Crystal	Symmetry	System	Method	Result	observed
SbB3N4	Imm2	-	DFT (LDA)	DOS within ~0.2 eV of EF 0.203 states/eV per atom	-
Sc6HgAlC2	P4/mmm	biaxial ε∥ = -2.25%, (001) plane	DFT-PBEsol	cell parameter a 4.360 Å; length of lattice vector c 9.083 Å; crystallographic density Dx 5.013 g/cm^3; average nearest-neighbor distance ⟨dNN⟩ 2.379 Å; smallest first-neighbour distance of mercury 3.083 Å; maximum first-shell Hg–neighbour separation r_max 3.167 Å	-
TiO2	P42/nmc	on the lattice of HfO2	DFT-PBE	effective mass of electrons 0.71 m₀	unstrained TiO2 (anatase, I41/amd): electron mass 1 m_e (single crystal)
Ga5PAs2Sb2	R3m	under 6 GPa pressure	DFT-PBE	relative volume change -8.485 %	-
ZrSiC2	P3m1	+3% strain along [1-100], no Poisson relaxation	HSE06@PBE	theoretical electronic band gap 1.45 eV	-
PbCdSSe	P4/mmm	-	AM05	mean atomic volume 24.3 Å3/atom	-
LiOH	P4/nmm	biaxial ε∥ = -1%, (001) plane	PET-OMat-S+D3(BJ) (machine-learned potential)	mean atomic volume 8.3 Å3/atom	unstrained LiOH (P4/nmm): volume 9.08 Å³/atom (diffraction)
AgCu5I6	Pm	+0.75% uniaxial strain along [010]	GFN1-xTB (tight binding)	harmonic mean of the directional hole effective masses 0.837 m₀; elastic strain energy 0.240 meV/atom; uniaxial stress σ (positive in tension) 0.339 GPa	-
TlNa2	P6/mmm	-	PET-OMAD-S (machine-learned potential)	C44 3.95 GPa; isotropic Poisson ratio (VRH) 0.300; longitudinal wave speed cL in a polycrystal 2.293 km s⁻¹; isotropic aggregate VS 1.226 km s⁻¹; elastic Debye temperature θD 135.5 K	-
ordered Hg0.5Zn0.5Te	P3m1	-	DFT-PBEsol	mean atomic volume 31.0 Å3/atom	-
CaMnS3	P63mc	-	DFT-PBE	net magnetization 0.59 Bohr magnetons per atom	-
CdSiAsCl	P3m1	-	rev-vdW-DF2	E_f -0.01 eV/atom	-